DFT results

LDA predicts that 1T-ZrTe2 [P-3m1] has a near-Fermi-level density of states (DOS, window half-width ≈ 0.4 eV) of 0.347 states/eV per atom.
r2SCAN gives orthorhombic Ba$_{8}$Cu$_{3}$Au$_{3}$Zn$_{2}$ [#42] an E$_{f}$ of -0.33 eV/atom.
HISS gives orthorhombic HfCoSi$_{3}$ [#65] a near-Fermi-level density of states (DOS, window half-width ≈ 0.2 eV) of 0.191 states/eV per atom.
SevenNet-0 (machine-learned potential) predicts that a neutral native selenium interstitial in triclinic Hf$_{3}$Sn$_{2}$Se$_{5}$Te$_{5}$ [#1] (30-atom supercell, referenced to the pure elements) (remark: doubtful: it includes the strain energy of another functional's geometry) has an E$_{f}$ of 0.49 eV.
SevenNet-l3i5 (machine-learned potential) gives Zr3GeO8 [P-43m] a volume of 11.2 A^3/atom. In experiments on Zr3GeO8 (I-42m), the volume is 10.91 Å³/atom (diffraction).
HSE06 predicts that lead substituting for tin in rhombohedral ZnAl$_{2}$SnO$_{6}$ [#146] (on 1 of 4 sublattice sites) has an a-axis lattice constant of 5.034 Å, a c of 13.36 Å, an average distance from the impurity site to the 6 nearest atoms of 2.153 Å and a relative change in mean atomic volume of 0.657 %.
PBEsol predicts that cubic Sc$_{2}$Ni$_{6}$B [#225] has a volume of 11.6 A^3/atom.
r2SCAN+SOC gives a neutral Ga vacancy (site 2 of 3) in Ba2PdAu3Ga4 [P-4m2] (30-atom cell, from the pure elements) (remark: doubtful: it includes the strain energy of another functional's geometry) an E$_{f}$ of 0.97 eV.
rMS-RPBEl gives the (001) surface of Hf2CoN2 [I4/mmm] (11.6 Å film) a computed electronic band gap of 0.00 eV.
PBEsol predicts that a (010)-oriented surface of orthorhombic cobalt phosphosulfide (CoPS) [#31] (slab thickness = 17.5 Å) has a surface energy γ of 1.74 J m⁻².
r2SCAN predicts that the (001) surface of K2TiBr4I2 [C2/m] (6.2 Å film) has a surface energy γ of 0.07 J m⁻².
HSE06 gives tantalum substituting for titanium in orthorhombic CaTi$_{2}$O$_{4}$ [#63] (on 1 of 12 sublattice sites) a substitution energy E$_{sub}$ of 2.29 eV.
r2SCAN gives tungsten substituting for molybdenum in cubic TaMoFe$_{4}$ [#216] (on 1 of 4 sublattice sites) a substitution energy E$_{sub}$ of 0.06 eV.
PBEsol predicts that a neutral Zr vacancy in Zr2Ge3SiN8 [Imm2] (28-atom cell) has a computed widest DOS gap near the Fermi level E$_{F}$ of 0.216 eV and a computed energy gap between occupied and unoccupied states of 0.000 eV.
HSE06 predicts that rhenium substituting for titanium in cubic titanium monocarbide (on 1 of 16 sublattice sites) (remark: doubtful) has a substitution energy E$_{sub}$ of 2.45 eV.
HSE06 gives CaRuCuSi2 [I-4m2] a near-Fermi-level density of states (DOS, window half-width ≈ 0.2 eV) of 0.443 states/eV per atom.
r2SCAN predicts that silver substituting for copper (8-fold site) in orthorhombic YCu$_{3}$Ga$_{2}$ [#65] (on 1 of 18 sublattice sites) has a near-Fermi-level density of states (DOS, window half-width ≈ 0.4 eV) of 0.350 states/eV per atom.
r2SCAN gives the orthorhombic CrCo(001) surface [#51] (slab thickness = 12.9 Å) a surface energy γ of 3.19 J m⁻².
HSE06 gives Si substituting for Al (site 2 of 5) in Ga3Al5P5Sb3 [Pmm2] (1 in 10) (remark: doubtful: it includes the strain energy of another functional's geometry) a substitution energy E$_{sub}$ of 1.82 eV.
HSE06+D3(BJ) gives a neutral vacancy on the iodine sublattice (site 2 of 2) in triclinic ZrS$_{2}$I$_{2}$ [#2] (periodic cell with 30 atoms) a computed widest DOS gap near the Fermi level E$_{F}$ of 0.994 eV, a computed energy gap between occupied and unoccupied states of 0.928 eV, a total spin magnetic moment of the cell of 1 Bohr magnetons and a highest spin moment of any atom of 0.358 Bohr magnetons.
r2SCAN+D3(BJ) predicts that monoclinic HfPt$_{2}$S$_{3}$Se$_{3}$ [#8] has an E$_{f}$ of -0.83 eV/atom.
mBEEF gives strontium substituting for calcium in tetragonal CaYPd$_{6}$ [#123] (on 1 of 4 sublattice sites) a near-Fermi-level density of states (DOS, window half-width ≈ 0.4 eV) of 0.708 states/eV per atom.
LDA gives the monoclinic Rb$_{2}$CdZn$_{2}$S$_{4}$(010) surface [#12] (slab thickness = 7.7 Å) an electron affinity (EA) of 3.27 eV.
HSE06 predicts that tetragonal Pd$_{3}$Ni [#139] (remark: doubtful: it includes the strain energy of another functional's geometry) has an E$_{f}$ of -0.13 eV/atom.
WC gives calcium substituting for tantalum in M'-yttrium tantalate [#13] (on 1 of 4 sublattice sites) (remark: doubtful: it includes the strain energy of another functional's geometry) a substitution energy E$_{sub}$ of 7.81 eV.
HSE12+SOC predicts that a (110) film of HfTiNbSn (about 12 Å thick, with In for the outermost Sn) has an electron work function of 4.54 eV.
r2SCAN+rVV10 predicts that In substituting for Ti in SrTiSi2O7 [Cmcm] (1 in 4) has a total spin magnetic moment of the cell of 1 Bohr magnetons and a highest spin moment of any atom of 0.870 Bohr magnetons.
HSE06 gives monoclinic GaAl$_{2}$N$_{2}$P [#8] a computed electronic band gap of 0.62 eV.
r2SCAN gives the tetragonal Ti$_{3}$Sb(101) surface [#140] (slab thickness = 7.0 Å) a near-Fermi-level density of states (DOS, window half-width ≈ 0.2 eV) of 1.076 states/eV per atom.
TM gives the monoclinic YAl$_{3}$O$_{6}$(100) surface [#15] (slab thickness = 9.6 Å) an IP of 4.99 eV.
HSE06 predicts that a neutral manganese-on-molybdenum antisite defect (site 1 of 3) in orthorhombic Nb$_{6}$Mo$_{5}$Mn [#71] (periodic cell with 24 atoms) has a near-Fermi-level density of states (DOS, window half-width ≈ 0.4 eV) of 0.572 states/eV per atom.
r2SCAN gives orthorhombic Zn$_{7}$S$_{3}$Te$_{4}$ [#44] an E$_{f}$ of -0.69 eV/atom.